Computed values

Crystal & Space group & Case & Theory & Remark & Result & observed \\
\hline
Ga2AlN2P & P63mc & C substituting for P, 1 in 6 & HISS & - & DOS within ~0.4 eV of EF 0.049 states/eV per atom & - \\
Pt5Cu3 & P1 & neutral Pt antisite on the Cu site (site 1 of 3), 24-atom cell, Cu-rich & HSE06 & doubtful: it includes the strain energy of another functional's geometry & formation enthalpy 0.66 eV & - \\
tetragonal SrHfO3 & - & substitutional Y impurity at the Hf site, 1 in 6 & WC & doubtful: it includes the strain energy of another functional's geometry & substitution energy 3.43 eV & - \\
LaTaN2O & Pbcm & neutral vacancy on the Ta sublattice, 40-atom cell, from the pure elements & PBEsol & - & formation enthalpy 13.29 eV & - \\
Co3GaAlIn2 & C2/m & - & SevenNet-l3i5 (machine-learned potential) & - & formation energy -0.16 eV per atom & - \\
Ta3Mn & P4/mmm & substitutional vanadium impurity at the Ta site (13-fold site), 1 in 24 & PBEsol & - & substitution energy 0.24 eV & - \\
Mg8Au3Bi2(010) & Cmmm & 7.3 Å film & HSE06 & - & vacuum work function 4.31 eV & - \\
Si4C3Ge & Pmm2 & substitutional N impurity at the C site (site 2 of 2), 8.33% N & r2SCAN & doubtful: the cells may differ in a second way, such as a distortion that only some of them made, so their differences needn't come from the stated change & DOS within ~0.4 eV of EF 0.084 states/eV per atom & - \\
CsBC2F8(010) & P21/m & 11.3 Å film & N12 & - & ionization potential (IP) 7.45 eV & - \\
HfTiGe(001) & I4/mmm & 22.1 Å film & MACE-MPA-0 (machine-learned potential) & - & surface energy σ 1.72 J/m^2 & - \\
PtNi6Zn2 & C2/m & (100) surface, 15.1 Å film & r2SCAN & - & surface energy σ 1.92 J/m^2 & - \\
Pt5Ni(10-10) & P-62m & 4.1 Å film & r2SCAN & doubtful & vacuum work function 5.06 eV & - \\
SmCo2Si2(101) & I4/mmm & 3.6 Å film & PBEsol+SOC & - & calculated Eg 0.00 eV & - \\
CaNb2O6 & C2/m & - & PBEsol & - & Hill shear modulus 49.65 GPa; VRH Young's modulus 127.8 GPa; ν (Hill average) 0.287; longitudinal acoustic velocity (polycrystalline average) 6.177 km s⁻¹; polycrystalline transverse sound velocity 3.376 km s⁻¹ & - \\
HfNH & F-43m & (110) surface, 10.4 Å film & sX-LDA & - & calculated minimum vertical band gap 2.343 eV & - \\
CdC4N2H4Cl2 & C2/m & substitutional Te impurity at the Cl site, 1 in 4 & PBEsol+SOC & doubtful: the moment doesn't fit the electron count, so bands are partly filled on this k-mesh & net spin magnetization integrated over the cell 0.699 Bohr magnetons; largest atomic spin magnetic moment 0.335 Bohr magnetons; largest orbital moment magnitude on any atom 0.041 Bohr magnetons & - \\
Mo3Ir & Pm-3n & Cd substituting for Mo, 1 in 24 & r2SCAN & - & lattice parameter a 4.979 Å; average distance from the dopant site to its 14 nearest neighbors 2.904 Å; lattice volume change on a per-atom basis 0.748 % & - \\
WMoS2Se2 & P-6m2 & - & optB88-vdW & - & calculated largest Eg near the Fermi energy 0.379 eV; calculated HOMO-LUMO gap 0.379 eV & WMoS2Se2 (alloy, P63/mmc): optical gap 1.74 eV (nanostructure, UV-Vis absorbance) \\
SrMgAgAl2 & Imm2 & - & r2SCAN & - & atomic volume 23.4 Å³ per atom & - \\
Sr6Sn2O & P21/c & neutral O vacancy, 36-atom cell & PBEsol & doubtful: the moment doesn't fit the electron count, so bands are partly filled on this k-mesh & net spin magnetization integrated over the cell 0.803 Bohr magnetons; largest atomic spin magnetic moment 0.027 Bohr magnetons & - \\
Li2H6S3O & Cm & - & HSE06+D3 & - & electron effective mass m* 0.58 mₑ & - \\
InGaSTe & - & neutral vacancy on the Te sublattice in a sheet, 36-atom cell & SOGGA & doubtful & CBM depth below vacuum 5.02 eV & - \\
SrNi2Zn3 & P6/mmm & - & PBEsol & - & DOS within ~0.4 eV of EF 0.507 states/eV per atom & - \\
α-GaBr2(001) & Pnna & 15.0 Å film & WC & - & CBM depth below vacuum 3.32 eV & - \\
MoAl(001) & Fd-3m & 9.3 Å film & LDA & doubtful: it includes the strain energy of another functional's geometry & surface energy σ 2.57 J/m^2 & - \\
ZrTiO4(100) & P-421m & 7.1 Å film & HSE06 & - & calculated minimum vertical band gap 4.339 eV & bulk ZrTiO4 (alloy, Pbcn): band gap 3.65 eV (diffuse reflectance at room temperature) \\
Sr5Ga9 & R-3m & - & r2SCAN & - & lattice parameter a 5.781 Å; lattice parameter c 34.60 Å & - \\
Ag2AlGaS4 & I-4 & - & SevenNet-l3i5+D3(BJ) (machine-learned potential) & - & Hill shear modulus 14.19 GPa; VRH Young's modulus 39.87 GPa; highest Gamma-point phonon wavenumber of the calculated cell 429.2 cm^-1; mixing energy relative to AgGaS2 and AgAlS2 in the I-42d structure 0.734 meV/atom; ν (Hill average) 0.405; longitudinal acoustic velocity (polycrystalline average) 4.526 km s⁻¹ & - \\
Y2TiNbSi2 & P-4m2 & - & PBEsol & - & DOS within ~0.4 eV of EF 0.879 states/eV per atom; DOS spin polarization near EF 3.10 %; largest atomic spin magnetic moment 0.098 Bohr magnetons & - \\
Y3NiGa3Sn2 & P-62m & (10-10) surface, 6.2 Å film & HSE06 & doubtful & vacuum work function 3.63 eV & - \\
FeTi2Si2 & P4/mbm & - & rev-vdW-DF2 & - & magnetic moment per atom 0.29 μB per atom & - \\
CoNi2Sn4(110) & C2/m & 7.6 Å film & HSE06 & - & calculated Eg 0.00 eV & - \\